compound, space group, system, theory, remark, result, lab value
FeCr2S4, C2/m, "(001) surface, 5.1 Å film", CHGNet 0.3.0 (machine-learned potential), -, surface energy 1.22 J/m², -
orthorhombic BeZn2Te3(100) surface, Imm2, 6.3 Å thick film, MS0, -, electron affinity 3.60 eV, -
MgLa2HfO6, -, "(11-20)-oriented slab, ~11 Å thick", SG4, -, theoretical band gap 3.89 eV, -
triclinic YCuMo2O8, P-1, -, DFT (PBEsol), -, volume 12.5 Å³ per atom, YCuMo2O8 (Pbca): volume = 14.91 Å³/atom (diffraction)
orthorhombic SrPbSi, Pnma, -, r2SCAN-L, -, density of states within about 0.4 eV of the Fermi level 0.517 states/eV per atom, -
monoclinic NaBeZn3P3, Cm, -, DFT (PBEsol), -, density 3.866 g/cm³; mean distance to the nearest neighbour 2.366 Å; mean distance from Be to its 3 nearest neighbours 2.340 Å; mean distance from Zn to its 3 nearest neighbours 2.357 Å, -
AlSb, P42/mnm, "(001) surface, 10.9 Å film", MACE-MPA-0 (machine-learned potential), -, surface energy 0.45 J/m², -
monoclinic ordered In0.4Ga0.6As0.2Sb0.8, Cm, "Sb(Ga)[0] center (site 2 of 3), 30-atom cell, chemical potentials of the pure elements", optPBE-vdW, doubtful: it includes the strain energy of another functional's geometry, formation energy 1.87 eV, -
monoclinic ordered In0.6Al0.4P0.8As0.2(100) surface, C2, 13.6 Å thick film, mTASK, -, ionization potential 4.46 eV, -
tetragonal Mg4Sc5Au, P4/mmm, "V(Mg)[0] center (8-fold site), periodic cell with 40 atoms", DFT (PBEsol), -, density of states within about 0.4 eV of the Fermi level 1.124 states/eV per atom, -
cubic Sc2IrCo, Fm-3m, -, DFT (LDA), -, density of states within about 0.2 eV of the Fermi level 0.424 states/eV per atom; mean Fermi velocity 3.909 10⁵ m/s; spin polarisation near the Fermi level 14.25 %; largest spin moment on one atom 0.201 μB, -
orthorhombic GaAlS2Se, Cmc21, -, DFT (r2SCAN), -, theoretical band gap 1.87 eV, -
cotunnite HfO2, Pnma, "(010) surface, 4.9 Å film", HISS+SOC, -, electron affinity 2.22 eV, HfO2 (phase not stated): electron affinity = 2.7 eV
rhombohedral Cr2Hf2C3, R3m, -, SevenNet-l3i5 (machine-learned potential), doubtful: it relaxed to a cell whose proportions differ from the given one's by over 8%, elastic constant C44 106.2 GPa; Poisson's ratio (Hill average) 0.326, -
PdTeI2, -, nanosheet, vdW-DF3-opt1, -, ionization potential 5.93 eV, -
MoNi4Pd2Zn, P-4m2, -, DFT (r2SCAN), -, volume 12.5 Å³ per atom, -
tetragonal Cu2ZnSnS4, P-42c, "S(Sn)[0] center, 32-atom cell, chemical potentials of the pure elements", SevenNet-l3i5 (machine-learned potential), -, formation energy 2.65 eV, -
Mn3Rh, -, "(111)-oriented slab, thickness ≈ 8 Å, Fe substituted for the outermost Mn", optPBE-vdW, doubtful, work function 5.12 eV, -
hexagonal HfB2, -, "Na(Hf) center, on 1 of 8 sublattice sites", DFT (LDA), -, density of states within about 0.4 eV of the Fermi level 0.141 states/eV per atom, -
MoPt3, Pmmm, "Ni substituting for Pt (next to 4 Mo and 8 Pt), 4.17% Ni", DFT (PBEsol), -, density of states within about 0.4 eV of the Fermi level 0.798 states/eV per atom, -
monoclinic WPO4F, C2/c, -, r2SCAN+rVV10, -, density of states within about 0.4 eV of the Fermi level 0.654 states/eV per atom, -
monoclinic Zr5NbC6(010) surface, C2/m, 9.8 Å thick film, hybrid DFT (HSE06), -, theoretical band gap 0.00 eV, -
monoclinic Mn2Fe4PdPtCo4, C2/m, -, DFT (PBEsol), -, volume 12.1 Å³ per atom, -
tetragonal MgY4Te5, I4/m, -, r2SCAN+SOC, doubtful: it includes the strain energy of another functional's geometry, formation energy -1.40 eV per atom, -